ordered Mg0.5Cd0.5GaAlO4 [Imm2, orthorhombic], ε_[100] = -1%, uniaxial; r²SCAN; largest O–ligand distance in the first coordination shell 2.096 Å; average strain perpendicular to the loading direction 0.280 %
Mo3 Sn1 Te8, 2D sheet; vdW-DF-C09; ΔEf -0.04 eV atom⁻¹
Bi1 Sb1 Te3, 2D sheet, isotropic in-plane strain of +0.8%; HSE06@PBE; ionization potential (IP) 5.31 eV
C1 N1 Nb1 Ti1 [P4/mmm, tetragonal]; MS2; ΔEf -1.03 eV atom⁻¹
tetragonal SrRuO3 [I4/mcm, tetragonal], (100) biaxial strain, ε = -1.6%; GGA-PBE; density of states N(E) averaged over approximately EF ± 0.2 eV 0.480 states/eV per atom; near-EF spin polarization -27.65 %; maximum site-projected spin moment 0.944 μB; strain energy 5.935 meV per atom; mean biaxial stress (tension positive) -4.723 GPa [observed: SrRuO3 (Pnma): ordered moment 1.4 μB (for Ru, at a low temperature, by neutron diffraction, on a powder)]
ordered NiGe0.125Si0.875 [Pm, monoclinic], ε_[100] = +4.5%, uniaxial; GGA-PBE; density of states N(E) averaged over approximately EF ± 0.4 eV 0.316 states/eV per atom; axial stress under uniaxial loading (tensile positive) 4.229 GPa
2H-AlP, (0001) biaxial strain, ε = +1%; GGA-PBEsol; strain energy 2.356 meV per atom; mean biaxial stress (tension positive) 1.838 GPa
Al1 Ga2 Mn2 [Cmmm, orthorhombic]; GGA-PBE; volume 14.4 Å3/atom
O6 Pb1 Sr1 Ti2 [Cmcm, orthorhombic]; PBEsol+U (remark: doubtful); electron effective mass 0.71 m_e
ordered ZnS0.2Se0.6Te0.2 [Imm2, orthorhombic]; Stillinger-Weber (force field); volume 23.4 Å3/atom
Ag5CuGaSn [Pmm2]; revPBE+D3(BJ); density of states N(E) averaged over approximately EF ± 0.2 eV 0.267 states/eV per atom
ferroselite (FeSe2), (010) biaxial strain, ε = +2%; LDA+U; volume 16.4 Å3/atom [observed: unstrained FeSe2 (Pnnm): volume 16.61 Å³/atom (diffraction)]
ordered AlP0.5As0.5 [R3m, rhombohedral], ε_[1-100] = -1.5%, uniaxial; GGA-PBEsol; cell length a 3.903 Å; unit-cell edge length c 19.37 Å; crystallographic density Dx 3.087 g/cm^3; mean nearest-neighbour distance 2.386 Å; min. P–1NN distance 2.370 Å; largest P–ligand distance in the first coordination shell 2.392 Å
WCrAl10 [P312]; r²SCAN; density of states N(E) averaged over approximately EF ± 0.4 eV 0.222 states/eV per atom
C2 W1 Zr1 [P-6m2, hexagonal], ε_[1-100] = +2.4%, uniaxial; revPBE; density of states N(E) averaged over approximately EF ± 0.2 eV 0.627 states/eV per atom; Fermi velocity averaged over the Fermi surface 3.044 10⁵ m/s
antifluorite Mg2Ge [Fm-3m]; vdW-DF-cx; calculated min. direct gap 1.026 eV [observed: smallest direct gap 1.64 eV]
YSc3InN5 [Cm], +2% biaxial strain in the (010) plane, other dimensions held; PET-OMAD-S+D3(BJ) (machine-learned potential); strain energy 12.95 meV per atom; mean biaxial stress (tension positive) 8.521 GPa
ordered In0.5Ga0.5S, 2D sheet, isotropic in-plane strain of +1%; r²SCAN; lowest zone-center optical phonon frequency (negative if imaginary) 56.42 cm^-1
Fe2RhCoAl4 [P4/mmm]; DFT-LDA; magnetic moment 0.12 μ_B/atom
LaRhSn3 [I4mm]; PET-OMat-S (machine-learned potential) (remark: without LO-TO splitting); ω_max(Γ) 223 cm^-1
ScCu2PS2 [I4/mmm]; PET-OMAD-S (machine-learned potential); volume 17.7 Å3/atom
ordered Hf0.5Zr0.5O2 [Cmmm, orthorhombic], pressurized to 4 GPa; GGA-PBEsol; low-frequency dielectric constant 28.5 [observed: Hf0.5Zr0.5O2 (alloy, Pca21): static permittivity 36 (10 nm film, 1 kHz, zero bias, oxygen-rich (10 s ozone dose), ferroelectric, small-signal capacitance)]
MgAl2O4 spinel [Fd-3m, cubic], (001) biaxial strain, ε = -0.5%; GGA-PBEsol; calculated band-gap energy 5.26 eV
Se2 W1, 2D sheet; revPBE; lowest zone-center optical phonon frequency (negative if imaginary) 167.2 cm^-1